Calculated properties

compound	space group	system	theory	remark	ionization energy [eV]	measured
GeSb2SeTe3	-	neutral Se vacancy in a sheet, 28-atom cell	DFT-PBE	doubtful	4.17	-
aluminium nitride(110) surface	#216	film thickness 7.8 Å	DFT-PBE	-	5.45	AlN (P63mc): ionisation energy 9.5 eV (air-exposed epitaxial film, unchanged after sputter and anneal, synchrotron ARUPS)
ordered Sb$_2$Se$_{1.5}$Te$_{1.5}$	#6	freestanding sheet, 1 ML	DFT (LDA)	-	4.86	-
NiSnBr6	R3	sheet, 2 layers	HSEsol	-	7.74	-
ZnSiN2	R-3m	(11-20) surface, 8.5 Å film	revPBE+D3(BJ)	-	4.97	-
mercury(II) telluride	-	(110) slab, around 12 Å in thickness	DFT-PBEsol	-	4.83	-
Mg5ZnO6	C2/m	(100) surface, 12.8 Å film	DFT (LDA)	-	5.33	-
ordered In$_{0.5}$Ga$_{0.5}$S	#160	freestanding sheet, 1 ML	HSE06@PBE	doubtful	7.03	-
BeK$_4$PAs(11-20) surface	#160	film thickness 14.2 Å	RPBE+D3	-	2.63	-
PbSnS2	R-3m	(10-10) surface, 7.1 Å film	DFT-PBE	-	4.78	-
ordered ScSbSe$_{0.5}$STe$_{1.5}$	-	freestanding sheet	DFT-PBEsol	doubtful	5.47	-
hafnium(IV) oxide(100) surface	#137	film thickness 5.3 Å	DFT-PBEsol	-	4.61	-
SnHfS$_4$(110) surface	#74	film thickness 10.2 Å	DFT-PBE	-	6.32	-
AlNaAsI(110) surface	#69	film thickness 8.8 Å	DFT-PBE	-	4.38	-
Ga$_6$Se$_5$S	-	freestanding sheet	PW91	doubtful	5.99	-
α-GeSe	Pnma	sheet, 1 layer	DFT (LDA)	-	4.74	GeSe (orthorhombic (GeS-type, Pnma)): ionisation energy 5.47 eV (photoemission)